First-principles data

HSE03 run on triclinic InGa₃Al₂P₂As₄ (P1, no. 1) finished: computed widest gap near the Fermi level = 1.771 eV, computed gap between filled and empty levels = 1.771 eV
PBE+D4 run on 4H-GaSe, freestanding sheet, 1-layer slab finished: hole mass (harmonic mean over directions) = 3.060 m_e
DFT (LDA) run on 1T-PtSe2 (P-3m1), sheet, 4 layers finished: work function = 5.15 eV
DFT (PBEsol) run on trigonal MgZnSe₂ (P3m1, no. 156), neutral interstitial H atom (Hᵢ), supercell size: 36 atoms finished: net spin moment of the cell = 1 μB, largest spin moment on one atom = 0.230 μB
r²SCAN+D4 run on rhombohedral In₃GaO₆ (R3, no. 146) (remark: doubtful: it includes the strain energy of another functional's geometry) finished: formation energy = -1.90 eV/atom
revPBE run on CdO, thin (001)-oriented layer, with a thickness of about 12 Å (remark: doubtful) finished: work function = 4.71 eV
PBE+D3(BJ) run on rhombohedral MnBi₂Te₄ (R3̄m, no. 166), freestanding sheet, 1-layer slab finished: hole mass (harmonic mean over directions) = 0.421 m_e, largest spin moment on one atom = 4.171 μB
r²SCAN+rVV10 run on monoclinic WMoSe₂Te₂ (Pm, no. 6) finished: formation energy = -0.38 eV/atom
SevenNet-l3i5 (machine-learned potential) run on monoclinic MgSiO₃ (C2/m, no. 12) finished: volume = 10.3 Å³/atom; vs expt.: MgSiO3 (Pbca): volume 10.42 Å³/atom (diffraction)
SevenNet-l3i5 (machine-learned potential) run on monoclinic Ni₃Bi₄ (C2/m, no. 12), (001) face, 16.6 Å thick film finished: surface energy = 0.39 J/m2
DFT (LDA) run on GeSe, freestanding sheet finished: ionization energy = 4.80 eV
DFT (PBEsol) run on hexagonal TiNiGa (P6̄2m, no. 189), (101̄0) face, 5.8 Å thick film finished: work function = 4.31 eV
DFT (PBE) run on hexagonal HfVN₂ (P6̄m2, no. 187), (112̄0) face, 7.4 Å thick film finished: work function = 3.85 eV
r²SCAN+rVV10 run on orthorhombic Cu₂GeSe₃ (Imm2, no. 44), (010) face, 5.9 Å thick film (remark: doubtful: it includes the strain energy of another functional's geometry) finished: surface energy = 0.46 J/m2
GW (G0W0@PBE) run on tetragonal HfO₂ finished: computed band gap = 6.12 eV; vs expt.: HfO2 (phase not stated): band gap 5.8 eV
DFT (r2SCAN) run on tetragonal MgCdS₂ (I4̄2d, no. 122), neutral interstitial S (Sᵢ), supercell size: 32 atoms finished: largest shift of a host atom = 1.050 Å
DFT (r2SCAN) run on MnS2 (Pa-3), (001) surface, 10.9 Å film finished: work function = 4.63 eV
WC run on Al13Os4 (C2/m) finished: density of states within about 0.4 eV of the Fermi level = 0.253 states/eV per atom
DFT (PBEsol) run on tetragonal PbTiO3 (P4mm) finished: static dielectric constant = 77.9; vs expt.: static permittivity 200 (tetragonal perovskite, 298 K)
LAK run on Be2SeS (P-4m2) finished: highest zone-centre vibration of the computed cell = 653.6 cm⁻¹, energy of mixing from BeSe and BeS in the F-43m structure = 18.39 meV/atom
DFT (PBE) run on TiO₂, thin (110)-oriented layer, about 10 Å thick, with selenium in place of the outermost oxygen finished: mean distance to the nearest neighbour = 1.998 Å, height between the outermost atoms = 10.86 Å, distance from a replaced site to the nearest atom of the rest of the film = 2.555 Å
PBE+D3(BJ) run on chalcopyrite CuGaSe₂ (remark: doubtful: it includes the strain energy of another functional's geometry) finished: formation energy = -0.44 eV/atom; vs expt.: formation enthalpy -316.6 kJ/mol
DFT (PBE) run on tetragonal HfTiN₂ (P4/mmm, no. 123), (110) face, 8.8 Å thick film finished: work function = 2.30 eV
DFT (r2SCAN) run on tetragonal HfSnO₄ (I4₁md, no. 109), (110) face, 4.8 Å thick film finished: ionization energy = 8.09 eV